Computed values

L12 TmPt₃ by r2SCAN meta-GGA => formation energy -1.17 eV/atom; vs experiment: formation enthalpy = -364 kJ/mol (give or take 0.022, by direct synthesis calorimetry)